DFT (r2SCAN) gives Be$_2$PCl in I-42d, No. 122 a mean atomic volume of 16 Å3/atom.
DFT (r2SCAN) gives Ba$_4$C$_{26}$F$_5$ in P-6, No. 174 a net magnetization of 0.0 μB per atom.
DFT (r2SCAN) gives La$_2$Zn$_2$O$_5$ in Ima2, No. 46 an E$_f$ of -2.7 eV per atom.
DFT (r2SCAN) gives Nd$_2$Ti$_3$O$_9$ in Cm, No. 8 a shear modulus of elasticity of 89 GPa and a Young modulus of 231 GPa.
DFT (r2SCAN) predicts that BaSrOCl$_2$ in C2/m, No. 12 has a mean atomic volume of 27 Å3/atom.
optB86b-vdW gives Nb$_3$Au$_2$ in I4/mmm, No. 139 a crystal density of 12.71 g/cm3, a formation energy with respect to competing phases of -30 meV/atom and a density of states at the Fermi energy of 0.71 per eV per atom.
DFT (r2SCAN) predicts that Mn$_7$Al$_2$Bi$_6$ in C2/m, No. 12 has a crystal density of 8.52 g/cm3, a formation energy with respect to competing phases of 131 meV/atom, a cohesive energy per atom of 2.88 eV per atom and a density of states at the Fermi energy of 0.42 per eV per atom.
DFT (r2SCAN) predicts that Co$_3$NiIr$_4$As$_{24}$ in R-3, No. 148 has a mean atomic volume of 18 Å3/atom.
DFT (r2SCAN) predicts that the (4-3-11) surface plane of MgTi$_6$Ru$_7$ in R-3, No. 148 has a surface energy γ of 2.9 J m⁻².
DFT (r2SCAN) gives the (110) surface of Bi2O3 in P21212 a surface energy γ of 0.4 J m⁻².
DFT (r2SCAN) gives cubic Laves phase TiCr$_2$ a crystal density of 6.35 g/cm3, a formation energy with respect to competing phases of 80 meV/atom, a cohesive energy per atom of 3.79 eV per atom and a density of states at the Fermi energy of 0.46 per eV per atom.
DFT (r2SCAN) gives Cs$_2$CaGeCl$_6$ in Fm-3m, No. 225 an E$_f$ of -2.0 eV per atom.
RPBE against the same mixture relaxed again gives GeSiO$_4$ in C2/c, No. 15 (compare: mixture) an energy above the competing-phase mixture (RPBE) of 24 meV/atom.
DFT (r2SCAN) gives Li$_3$CuMgBeAl$_4$Se$_2$S$_8$ in P1, No. 1 a r2SCAN-calculated ε$_{inf}$ of 4.57.
DFT (r2SCAN) gives a neutral In vacancy in ScIn2TaO6 in P312 (In-rich) a ΔE$_f$ of 5.6 eV.
DFT (r2SCAN) predicts that MnTiN$_2$ in Pna2$_1$, No. 33 has a crystal density of 4.44 g/cm3, a formation energy with respect to competing phases of 51 meV/atom and a cohesive energy per atom of 5.59 eV per atom.
hybrid DFT (HSE06) gives GeSeS in P2$_1$/c, No. 14 a theoretical E$_{gap}$ of 2.6 eV.
DFT (r2SCAN) predicts that the (100) surface plane of Ni$_8$PdPt$_3$Ir$_4$O$_{32}$ in Pmm2, No. 25 has a surface energy γ of 1.3 J m⁻².
HSE06+D3 gives AgCuZnSiTe4 in I-4 a theoretical minimum direct energy gap of 1.13 eV, a theoretical band gap with SOC of 0.91 eV, a crystal density of 5.97 g/cm3 and a formation energy with respect to competing phases of 23 meV/atom.
DFT (r2SCAN) predicts that BaAc$_3$Cu$_2$N$_4$ in Amm2, No. 38 has a bulk modulus B of 93 GPa.
r²SCANh gives SrCu$_2$SiSe$_4$ in C2, No. 5 a theoretical E$_{gap}$ of 1.9 eV.
r²SCAN+rVV10 predicts that InSeS in P2$_1$/c, No. 14 has a crystal density of 4.84 g/cm3, a formation energy with respect to competing phases of 94 meV/atom and a cohesive energy per atom of 3.33 eV per atom.
r²SCAN+rVV10 predicts that the (110) surface plane of CaZn$_4$Se$_5$ in P2$_1$3, No. 198 has an ionisation energy of 5.8 eV.
HSE06+D3 predicts that K$_5$SbTe in P6$_3$/mmc, No. 194 has an E$_f$ of -0.8 eV per atom.
hybrid DFT (HSE06) predicts that Sr$_2$Ca$_7$(O$_2$)(OH)$_{16}$ in C2/m, No. 12 has a theoretical E$_{gap}$ of 4.9 eV.
r²SCAN+rVV10 predicts that In$_5$RhTe$_3$O$_{18}$ in C2, No. 5 has an E$_f$ of -1.6 eV per atom.
hybrid DFT (HSE06) predicts that MgCd$_2$MnTe$_4$ in I-4, No. 82 has a theoretical minimum direct energy gap of 2.31 eV.
r²SCAN+rVV10 predicts that Rb$_2$K$_4$Mg$_3$Si$_3$Te$_6$Se$_6$ in C2, No. 5 has a theoretical E$_{gap}$ of 2.3 eV.
Experimentally, YbCu2 (Imma) has a volume of 18.22 Å³/atom (diffraction). DFT (r2SCAN) predicts that YbCu$_2$ in Fd-3m, No. 227 has a mean atomic volume of 16 Å3/atom.
hybrid DFT (HSE06) predicts that magnesium orthotellurate in Ia-3, No. 206 has an E$_f$ of -2.2 eV per atom.
r²SCAN+D4 gives CuTe$_2$I in P2$_1$/c, No. 14 an E$_f$ of -0.1 eV per atom.
DFT (r2SCAN) predicts that the (10-12) surface plane of PdPt$_3$Sn$_4$ in P-3m1, No. 164 has a surface energy γ of 1.2 J m⁻².